zirconium cobalt germanide (ZrCo6Ge6) (P6/mmm), (0001)-plane biaxial strain: +1.5% by PET-MAD-S 1.6 (machine-learned potential) -> volume 13.2 Å^3/atom [experiment: unstrained ZrCo6Ge6 (P6/mmm): volume = 13.32 Å³/atom (diffraction)]
diamond cubic elemental tin, (001)-plane biaxial strain: -1% by LAK -> volume 37.6 Å^3/atom [experiment: unstrained Sn (Fd-3m): volume = 34.19 Å³/atom (diffraction)]
zinc-blende germanium carbide (F-43m), (001)-plane biaxial strain: +1% by PET-OMat-S (machine-learned potential) -> volume 12.4 Å^3/atom
lithium nickel tungsten oxide (Li2NiW2O8) (P-1), (010)-plane biaxial strain: -0.5% by MACE-MPA-0 (machine-learned potential) -> volume 11.0 Å^3/atom [experiment: unstrained Li2NiW2O8 (P-1): volume = 10.34 Å³/atom (diffraction)]